Computed values

formula & symmetry & case & functional & result & measured \\
\hline
L21 Ir$_{2}$MnGa & - & - & r2SCAN & average formation energy E$_{f}$ for a vacancy set 0.92 eV & - \\
orthorhombic La16 Mn1 O16 S8 Se3 & Fmm2, no. 42 & (011) surface plane & r2SCAN & surface energy per unit area 0.68 J/m^2 & - \\
hcp lutecium & - & (20$\bar{2}$1) surface plane & r2SCAN+rVV10 & vacuum work function 3.48 eV & Lu (P63/mmc): work function = 3.3 eV (experimental value quoted from Michaelson's 1977 compilation) \\
monoclinic Ge2 Na1 O6 Sc1 & C2/c, no. 15 & - & r2SCAN & mean atomic volume 12.4 A^3/atom & volume = 12.38 Å³/atom (293 K, diffraction) \\